DFT-r2SCAN predicts that In8Al16O35(CO) (P1) has a volume of 10.0 Å3/atom. r2SCAN+rVV10 gives rubidium tetraselenotungstate (Rb$_2$WSe$_4$) (Pnma) a G of 10 GPa and an E-modulus of 25 GPa. Experiment gives AgGa0.5In0.5Se2 (alloy, I-42d) a band gap of 1.4 eV (optical transmission edge). HSE06+D3 gives Ag2InGaSe4 (I-4) a calculated energy band gap of 1.26 eV. RPBE predicts that an intermetallic Fe$_3$Co(311) slab (P4/mmm) has a WF of 4.01 eV. DFT-r2SCAN gives the (201) surface of Nb2FeB2 (P4/mbm) an E$_{ad}$ of H using r²SCAN of -0.93 eV, an E$_{ad}$ of N using r²SCAN of -1.94 eV and a r2SCAN-calculated ΔΔE_ads(H − N) of 1.009 eV. r2SCAN+D4 gives As2 Bi2 Se3 Y2 (P-3m1) a mass per unit volume of 6.61 g/cm^3 and an energy above the lowest-energy combination of other phases of 232 meV/atom. DFT-PBEsol gives niobium tin carbide (Nb$_4$SnC$_3$) (P6$_3$/mmc) a weighted surface energy of the Wulff shape of 2.01 J m⁻², a proportion of the equilibrium particle surface occupied by the dominant facet type of 38.1 %, a flatness of the equilibrium crystal shape of 1.18, an elongation of the Wulff polyhedron of 1, a sphericity Ψ of the equilibrium particle shape of 0.93 and an energy of formation of a 5 nm nanocrystal of -0.377 eV atom⁻¹. Experimentally, MoN (P63mc) has a volume of 10.01 Å³/atom (diffraction). DFT-PBEsol predicts that molybdenum mononitride (MoN) (P6$_3$/mmc) has a volume of 9.8 Å3/atom. DFT-r2SCAN gives yttrium iridium silicide (Y$_2$Ir$_2$Si) (C2/c) a ΔE$_f$ of -1.04 eV atom⁻¹. DFT-r2SCAN predicts that the V$_{\mathrm{O}}^{×}$ defect in A-site-ordered perovskite LaCu$_3$Fe$_4$O$_{12}$ has a change in net magnetic moment per vacancy of 1.9 Bohr magnetons. r2SCAN+rVV10 predicts that As1 Bi2 S2 (C2/m) has a magnetic moment of 0.00 μB/atom. HSE06, as a correction to r2SCAN+rVV10 predicts that the (10-1) surface plane of sodium zirconium telluride (Na$_2$ZrTe$_3$) (C2/m) (atoms: as cut) has an IP (HSE06) of 4.83 eV and a HSE06 electron affinity of 3.55 eV. DFT-HSE06 gives As3 Sb1 Si2 Zn2 (C2) a calculated energy band gap of 1.39 eV. DFT-r2SCAN gives the (10-11) surface of TmFe2Al (P63/mmc) a surface energy per unit area of 1.78 J m⁻². r2SCANh predicts that As1 Ga16 N15 (Im-3m) has a calculated energy band gap of 0.53 eV. DFT-r2SCAN gives YSeS (Immm) a volume of 24.0 Å3/atom. DFT-r2SCAN gives gadolinium copper oxide (Gd$_2$CuO$_4$) (I4/mmm) a ΔE$_f$ of -2.88 eV atom⁻¹. DFT-r2SCAN predicts that hafnium aluminum carbide (Hf$_2$Al$_3$C$_4$) (P6$_3$/mmc) has a volume of 11.7 Å3/atom. RPBE predicts that the (130) surface plane of barium yttrium copper sulfide (BaYCuS$_3$) (Cmcm) has a non-dissociative CO$_2$ adsorption energy with the RPBE functional of -0.17 eV. DFT (LDA) predicts that Li2Mg2Cu (R-3m) has a mass per unit volume of 2.59 g/cm^3, an energy above the lowest-energy combination of other phases of 15 meV/atom and a N(E$_F$) of 0.37 per eV per atom. r2SCAN+rVV10 gives AgMg2AlSe4 (Pmn21) a bulk elastic modulus of 55 GPa. DFT-HSE06 predicts that rubidium dysprosium cadmium selenide (RbDyCdSe$_3$) (Cmcm) (remark: 4f levels left out) has a calculated direct band gap of 3.00 eV. vdW-DF-cx predicts that 1T-CrTe2 (P-3m1) has a mass per unit volume of 6.89 g/cm^3, an energy above the lowest-energy combination of other phases of -17 meV/atom and a N(E$_F$) of 0.49 per eV per atom. DFT-r2SCAN predicts that Mn2TiO6 (P-31m) has a ΔE$_f$ of -2.42 eV atom⁻¹. DFT-r2SCAN predicts that the (103) surface of Zr4CoAg (P4/mmm) has a surface energy per unit area of 1.69 J m⁻². DFT-r2SCAN gives ZnIn2GeN4 (I-42m) a magnetic moment of 0.00 μB/atom. DFT-r2SCAN predicts that Cu2 Se2 Si1 Te1 (Imm2) has a G of 31 GPa and an E-modulus of 80 GPa. DFT-r2SCAN predicts that bismuth hafnium tin oxide (Bi$_{16}$HfSn$_{15}$O$_{56}$) (R-3) has a magnetic moment of 0.00 μB/atom. r2SCAN+rVV10 predicts that actinium tin telluride (Ac$_2$SnTe) (I4$_1$/amd) has a mass per unit volume of 7.47 g/cm^3, an energy above the lowest-energy combination of other phases of -17 meV/atom, a crystal binding energy relative to isolated atoms of 4.79 eV atom⁻¹ and a N(E$_F$) of 0.13 per eV per atom. DFT-r2SCAN predicts that magnesium cadmium oxide (MgCdO$_2$) (R-3m) has a ΔE$_f$ of -2.06 eV atom⁻¹. r2SCAN, against HSE06's band edges predicts that the Pt$_{\mathrm{Bi}}$ defect in bismuth vanadium oxide (Bi$_4$V$_2$O$_{11}$) (P2$_1$/c) has a donor energy level below the bottom of the conduction band of 1.84 eV, an acceptor ionization energy of 1.80 eV and a deepest defect transition level, from the nearer of the VBM and CBM of 1.75 eV. As measured, CaAl2 (Fd-3m) has a density of 2.405 g/cm³ (X-ray density). DFT-r2SCAN predicts that cubic Laves phase CaAl$_2$ has a mass per unit volume of 2.47 g/cm^3, an energy above the lowest-energy combination of other phases of -31 meV/atom, a crystal binding energy relative to isolated atoms of 3.46 eV atom⁻¹ and a N(E$_F$) of 0.41 per eV per atom.